DFT results

Ga2Si4O11 (P1) by r²SCAN => static dielectric constant κ 5.1
K2TaSbO6 (R-3m) by G0W0 with spin-orbit coupling => calculated electronic band gap 3.71 eV
YRh2B2C (I4/mmm, tetragonal) by PBEsol with the coupling to phonons => Sommerfeld coefficient 6.74 mJ/(mol K²)
SiOF2 (Pnma, orthorhombic) by r2SCAN+rVV10 => average volume per atom 12.7 Å^3/atom
LiMg2Ga2 (P4/m) by r²SCAN => solar absorptance of a flat surface 21 %, −Re(ε)/Im(ε) at a wavelength of 250 nm 2.39, reflectance (250 nm) 77 %, daylight transmittance at a film thickness of 10 nm 23 %, reflectance difference between polarizations at 250 nm 2 points
K4BeAs2 (R-3m, rhombohedral) by r2SCAN+rVV10 => formation energy -0.55 eV per atom
NaSnI3 (Imm2) by HSE06 => calculated electronic band gap 1.97 eV
vulcanite copper(II) telluride (Pmmn, orthorhombic), no spin by r2SCAN+rVV10 => D_calc 6.99 g cm⁻³, cohesion energy 3.39 eV per atom, DOS at the Fermi level 0.355 per eV per atom [observed: CuTe (Pmmn): cohesive energy = 578 kJ/mol (heats of formation); CuTe (orthorhombic, Pmmn): density = 7.09 g/cm³ (298 K)]
Tl2MgCl4 (I4/mmm, tetragonal) by r2SCAN+rVV10 => formation energy -1.65 eV per atom
zinc dichloride (P3121, trigonal) by HSE06 => calculated electronic band gap 5.55 eV
ordered Mg0.125Zn0.875 (P-6m2, hexagonal) by r2SCAN, from the optical spectrum => intraband plasma frequency 7.39 eV
Zr3Se4 (Cmmm) by r2SCAN, for the best-conducting or the mean polarisation => lowest plasmon excitation energy (polarization-averaged or polarized along the best-conducting direction) 19.40 eV
aphthitalite (K1.5Na0.5SO4) by r2SCAN+rVV10 => calculated smallest valence-to-conduction band separation at the same k-point 5.92 eV
CsScO2 (I-42d, tetragonal) by r2SCAN+rVV10 => D_calc 4.28 g cm⁻³, energy above the convex hull of competing phases -4 meV atom⁻¹, cohesion energy 5.63 eV per atom
Ca2Ga2O5 (Ima2) by r2SCAN, of the electrons alone, at long wavelengths => refractive index n 1.902, birefringence δ 0.026
SrMg2Bi2 (P-3m1) by r2SCAN+rVV10, harmonic => softest optical mode frequency at the Γ point (r2SCAN, negative for an unstable mode) 57 cm-1, highest optical phonon frequency at the Gamma point calculated with r2SCAN without LO/TO splitting 235 cm-1, lowest r2SCAN vibrational frequency among modes that double the unit cell (negative for an imaginary mode) 38 cm-1, largest-magnitude imaginary frequency in the r2SCAN phonon spectrum (shown as negative, 0 if none) 0 cm-1, max. phonon freq. (r2SCAN) 266 cm-1, first moment of the normalized r2SCAN phonon density of states 131 cm-1
KCd2As2 (I4/mmm, tetragonal) by GGA-PBEsol => D_calc 5.60 g cm⁻³, DOS at the Fermi level 0.45 per eV per atom
ZrPI (Pmmn, orthorhombic) by rev-vdW-DF2 => formation energy -0.99 eV per atom
phenakite-type lithium tetrafluoroberyllate by r2SCAN+rVV10 => D_calc 2.22 g cm⁻³, energy above the convex hull of competing phases 9 meV atom⁻¹, cohesion energy 4.87 eV per atom
RuOsB4 (Pmm2, orthorhombic) by r²SCAN => average volume per atom 9.1 Å^3/atom
cubic RbBH4 (F-43m) by r2SCAN+rVV10 => energy above the convex hull of competing phases -123 meV atom⁻¹
K2AuBi (Cmcm, orthorhombic), temperature: 600, doping: 19 by scattering in proportion to the density of states in r2SCAN => n-type Seebeck coefficient S (10¹⁹ cm⁻³, 600 K, DOS-proportional scattering) -236 μV K⁻¹, Seebeck coefficient at 600 K and a hole concentration of 10¹⁹ cm⁻³ (scattering rate proportional to the DOS) 414 μV K⁻¹
tritantalum pentanitride (Cmcm, orthorhombic) by r²SCAN => formation energy -1.27 eV per atom [observed: formation enthalpy = -849.8 kJ/mol, or -1.101 eV/atom (powder, high-temperature oxide melt drop solution calorimetry)]
Rb2LiAlF6 (P-3m1, trigonal) by r²SCAN => net magnetic moment μ 0.00 μ_B/atom